First-principles data

* CaPdAgSi2, (100)-oriented slab, about 10 Å thick, with gold in place of the outermost silver: PBEsol DOS near EF (about ±0.2 eV) 0.507 states/eV per atom
* TaNb5V2C4 in Pm, neutral vanadium vacancy defect (site 1 of 2), 24-atom supercell: HSE06 DOS near EF (about ±0.4 eV) 0.378 states/eV per atom
* TiVW in P4/nmm, (100) surface, 6.2 Å film: PBEsol DOS near EF (about ±0.2 eV) 1.268 states/eV per atom
* TiNbAl2 in P4/mmm: HSEsol DOS near EF (about ±0.4 eV) 0.441 states/eV per atom
* Ag2AlTe3 in Cc, neutral silver-on-aluminum antisite, 36-atom supercell: HISS DOS near EF (about ±0.4 eV) 0.436 states/eV per atom
* TaTiNi10 in C2/m: SevenNet-0 (machine-learned potential) G_Hill 68.71 GPa, Young's modulus E in the Hill approximation 186.5 GPa, Γ-point frequency of the computational cell's topmost phonon branch 269.7 cm^-1, ΔE_mix vs. Cmmm TaNi5 and Cmmm TiNi5 0.004 meV/atom, Hill-averaged Poisson ratio 0.357, longitudinal sound velocity vl (polycrystalline) 5.609 km s⁻¹
* B8 AlP, neutral phosphorus-on-aluminum antisite, 72-atom supercell: r²SCAN DOS near EF (about ±0.4 eV) 0.127 states/eV per atom
* BaMnP in P4/nmm, (100) surface plane, 7.5 Å thick film: PBEsol+DMFT largest persistent d-electron local moment in the paramagnet 2.630 μ_B, instantaneous d-shell moment (maximum over sites) 2.972 μ_B
* Zr2Ru12Si7 in P-6, neutral zirconium self-interstitial, supercell size: 42 atoms, reference: pure elements: r²SCAN ΔEf 2.86 eV
* BeCdHgTe3 in Cm, (010) surface, 8.7 Å film: HISS+SOC theoretical min. direct gap 2.325 eV
* Cd2HgSeTe2 in Cm: HSE06 formation energy per atom -0.53 eV/atom
* triclinic CuWO4, niobium atom occupying a tungsten lattice site, 1/4 substitution: GAM (remark: not the ground state; doubtful: it includes the strain energy of another functional's geometry) substitution energy E_sub -0.29 eV
* CdZn5SSe5 in Cm, neutral zinc vacancy defect (site 5 of 5), 36-atom supercell: DD-r²SCANH (remark: doubtful: the k-mesh, or the interpolation on it, may be too coarse) net magnetic moment of the simulation cell (spin only) 2 μ_B, max. atomic spin moment ms 0.230 μ_B
* Y6In2C in Fm-3m: r²SCAN+D3(BJ)-ATM+SOC DOS near EF (about ±0.2 eV) 0.749 states/eV per atom
* ScV3B8 in P6/mmm: vdW-DF3-opt1 DOS near EF (about ±0.4 eV) 0.309 states/eV per atom
* Ga4SiO8 in C2/m, (001) surface plane, 15.1 Å thick film: HSE06 ionisation energy 7.71 eV
* Ag2Cu3 in R-3m, (10-11) surface plane, 4.7 Å thick film: r²SCAN+D4 surface energy σ 1.49 J/m²
* Cd2Zn4S3Se3 in P3m1, tellurium atom occupying a sulfur lattice site (site 1 of 3), 1/12 substitution: PBEsol substitution energy E_sub 0.73 eV
* Y3MnAl3Ge2 in P-62m: PBEsol (remark: not the ground state; without LO-TO splitting) highest Γ-point phonon frequency 313 cm^-1
* B20 PtAl: PBEsol theoretical electronic band gap 0.00 eV [experimental value: band gap 0 eV (cubic chiral B20 (FeSi type), metallic, no gap)]
* ordered Mg0.5Hg0.5S in R-3m: HSE06 lattice parameter a 3.967 angstrom, cell length c 21.45 angstrom, theoretical density 4.926 g/cm^3, mean nearest-neighbor separation 2.391 angstrom, shortest nearest-neighbor distance 2.317 angstrom
* MnPtNi2 in P4/mmm: r²SCAN DOS near EF (about ±0.4 eV) 0.665 states/eV per atom, spin polarisation in the vicinity of the Fermi level -23.97 %, max. atomic spin moment ms 3.792 μ_B
* Al2NP in Cm, (010) surface, 3.5 Å film: LDA theoretical electronic band gap 2.83 eV
* H6AlO4I in C2/c, sulfur atom occupying an iodine lattice site, 1/4 substitution: HSE06 lattice parameter a 9.438 angstrom, length of lattice vector b 13.49 angstrom, cell length c 5.204 angstrom, ⟨dNN⟩ (dopant site, 6-fold coordination) 2.520 angstrom, per-atom volume change ΔV/V0 -4.079 %